Zn₃CdPt₃Li (P4̄m2, no. 115), sodium replacing lithium (Na_Li), 1 in 4 / DFT-PBEsol / density of states within about 0.4 eV of the Fermi level 0.325 states/eV per atom
zinc germanium nitride (R3m, no. 160), under -0.8% of biaxial strain in the (0001) plane (on the ordered crystal's own axes) / revPBE+D3(BJ) / computed gap between filled and empty levels 0.000 eV
HfSiC2 (R3m) / DFT-PBEsol / computed widest gap near the Fermi level 1.245 eV / computed gap between filled and empty levels 1.245 eV
CdI2-type tin diselenide, nanosheet, 2 layers / HSE03 / computed band gap 1.1 eV [experiment: bulk SnSe2 (P-3m1): band gap = 1.31 eV (indirect absorption edge at 5-300 K)]
Ca2SeTe (R-3m) / PET-OMAD-S (machine-learned potential) / energy of formation -1.8 eV per atom
AlCo₂Fe₃ (P4/mmm, no. 123), (110)-oriented surface, 7.9 Å film / DFT-r2SCAN / net moment 1.9 μB per atom
Hf4C3N (Pm-3m), neutral N-on-C antisite, 32-atom cell, from the pure elements / DFT-PBEsol (remark: doubtful: it includes the strain energy of another functional's geometry) / defect formation energy -2.0 eV
t-hafnium oxide, (100)-oriented surface, 3.6 Å film / PW91 / electron affinity 2.2 eV [experiment: HfO2 (phase not stated): electron affinity = 2.7 eV]
MgLiF₃ (Cmcm, no. 63) / DFT-PBEsol / density 3.003 g/cm³ / mean distance to the nearest neighbour 1.973 Å / lattice constant a 2.887 Å / lattice constant b 9.346 Å / lattice constant c 7.232 Å / mean distance from Li to its 8 nearest neighbours 2.268 Å
zinc-blende gallium arsenide (F4̄3m, no. 216) / GLLB-SC / computed band gap 0.5 eV [experiment: band gap = 1.4 eV (300 K)]
HgMg₂ (Pnma, no. 62), (100)-oriented surface, 9.2 Å film / DFT-r2SCAN / density of states within about 0.2 eV of the Fermi level 0.332 states/eV per atom
NbHfCN (R3m, no. 160), oxygen replacing nitrogen (O_N), 25% O / DFT-r2SCAN / density of states within about 0.4 eV of the Fermi level 0.249 states/eV per atom
CdSiN2 (R3m), (11-20) surface, 9.4 Å film / SCAN / electron affinity 4.6 eV
CsSrCl3 (Cmcm) / PET-MAD-S 1.6 (machine-learned potential) / volume 34 Å³ per atom
ordered Ge₀.₂₅Si₀.₇₅ (P3m1, no. 156), neutral silicon vacancy (V_Si) (next to 4 Si), 72-atom cell, Si-rich / DFT (LDA) (remark: doubtful: it includes the strain energy of another functional's geometry) / defect formation energy 2.5 eV
chalcopyrite CdGeAs2 (I-42d) / DFT-PBE / bulk modulus 53 GPa [experiment: bulk modulus = 70 GPa]
Al₃CoTaTi (Amm2, no. 38), (010)-oriented surface, 7.3 Å film / MACE-MPA-0 (machine-learned potential) / surface energy 1.8 J/m²
ZnCd₂Te₃ (Imm2, no. 44) / PET-MAD-S 1.6+D3(BJ) (machine-learned potential) / energy of formation -0.5 eV per atom
TaSbNbVO₁₀ (Pm, no. 6) / DFT-PBE / volume 16 Å³ per atom
BiSbTe3, neutral Te vacancy (next to 2 Bi and 1 Sb) in a sheet, 20-atom cell / DFT (LDA) (remark: doubtful) / ionization potential 5.0 eV
Ni₂SrAs₂, (101)-oriented slab, about 8 Å thick (on the ordered crystal's own axes), with Sb for the outermost As / DFT-PBEsol / density of states within about 0.2 eV of the Fermi level 0.751 states/eV per atom
wurtzite indium nitride, (112̄0)-oriented surface, 3.6 Å film / MACE-MPA-0+D3(BJ) (machine-learned potential) / surface energy 1.3 J/m²
PtSeTe (P3m1, no. 156), (112̄0)-oriented surface, 5.9 Å film / DFT-PBE / density of states within about 0.2 eV of the Fermi level 0.332 states/eV per atom
In2Ga3P3As2 (Cm), neutral P vacancy (next to 1 Ga and 3 In), 30-atom cell / DFT-r2SCAN / computed widest gap near the Fermi level 0.931 eV / computed gap between filled and empty levels 0.000 eV